DFT results

Crystal, Symmetry, System, experimental value, Functional, Remark, Result
TaW3S3Se5, Cm, -, -, GFN1-xTB (tight binding), -, N(E) within ~0.4 eV of EF 0.393 states/eV per atom
Fe3Al, P4/mmm, -, -, r2SCAN meta-GGA, -, unit cell dimension a 3.022 Å; length of lattice vector c 5.343 Å
WMo4S10, Cm, -, -, PET-OMat-S+D3(BJ) (machine-learned potential), -, V/N 17.5 Å³ per atom
RhCo4(1 1 0) slab, I4/mmm, film 5.4 angstroms in thickness, -, DFT (PBEsol), -, surface energy γ 2.82 J/m2
InGa4Al3As8, Pm, "Be substituting for Al (site 1 of 3), 1 in 6", -, r2SCAN meta-GGA, -, unit cell dimension a 6.998 Å; cell parameter along the b axis 3.999 Å; length of lattice vector c 13.39 Å; average distance from the dopant site to its 4 nearest neighbors 2.290 Å; volume change per atom -1.752 %
BaAu2GaAl, P4/nmm, -, -, DFT (PBEsol), -, N(E) within ~0.2 eV of EF 0.574 states/eV per atom
SnZrS3(0 1 0) slab, Pnma, film 7.4 angstroms in thickness, "bulk SnZrS3 (Pnma): band gap 1.21 eV (powder, optical measurement)", DFT (PBEsol), -, calculated minimum vertical band gap 1.467 eV
WMoSe2Te2, Cm, "sheet, 1 layer", -, HSE06+D3, -, calculated bandgap energy 1.64 eV
V3Au2(1 1 0) slab, I4/mmm, film 8.6 angstroms in thickness, -, HISS, -, work function Φ 4.61 eV
HgZn2S2Se, R3m, "(11-20) surface, 5.9 Å film", -, DFT-LDA, -, E_vac − E_CBM 4.14 eV
KBa4Bi3O, I4/mcm, "point defect V_O (q = 0), 36-atom supercell", -, DFT (PBEsol), doubtful: it relaxed to a cell whose proportions differ from the given one's by over 8%, total magnetic moment per cell 0.248 μB; highest spin magnetic moment among all atomic sites 0.026 μB
HfAs, Cmcm, -, -, MS0, -, calculated bandgap energy 0.00 eV
RhAl4Ge, I4_1/amd, -, -, MACE-MPA-0 (machine-learned potential), -, Hill-averaged shear modulus GH 34.64 GPa; VRH Young's modulus 92.04 GPa; C11 117.3 GPa; C12 76.99 GPa; C13 70.51 GPa; C33 135.3 GPa
Ti6ZnTe2, P-62m, -, -, DFT (PBEsol), -, K0 124 GPa
DyCuAl, P-62m, -, "saturation moment per atom 2.89 μB (Fe2P type, printed per rare-earth atom)", DFT (PBEsol), -, magnetization M 1.61 Bohr magnetons per atom
Na2MnSiO4, Pc, "point defect Sr_Na (site 1 of 2), 1 out of 8", -, DFT (PBEsol), "doubtful: the moment doesn't fit the electron count, so bands are partly filled on this k-mesh", total magnetic moment per cell 20.11 μB; highest spin magnetic moment among all atomic sites 4.052 μB
monoclinic WO3, P2_1/c, "point defect Ge_W (site 2 of 2), 1 out of 8", -, LAK, doubtful: it includes the strain energy of another functional's geometry, energy of substitution 6.85 eV
Hf4C3(11-20) slab, R-3m, film 4.9 angstroms in thickness, -, r2SCAN meta-GGA, -, N(E) within ~0.2 eV of EF 0.562 states/eV per atom
Cd2SnSeS3, P1, -, -, r2SCAN meta-GGA, -, ΔEf -0.63 eV atom⁻¹
SnSiCo6Ge4, P6/mmm, -, -, DFT-LDA, -, calculated bandgap energy 0.00 eV
MgY3Ir3Zn2(0 1 0) slab, Amm2, film 6.1 angstroms in thickness, -, HSE12s, -, N(E) within ~0.2 eV of EF 0.472 states/eV per atom
Cd2Zn5S6Se, R3m, "point defect V_Zn (q = 0) (site 2 of 5), 42-site supercell, all Δμ = 0 relative to the elemental phases", -, r2SCAN meta-GGA, -, E_form 4.44 eV
CaSnN2, R-3m, -, -, SevenNet-0 (machine-learned potential), -, K0 126 GPa
Sc2AsSb(1 1 0) slab, P4/mmm, film 11.2 angstroms in thickness, -, rMS-RPBEl, -, N(E) within ~0.2 eV of EF 0.077 states/eV per atom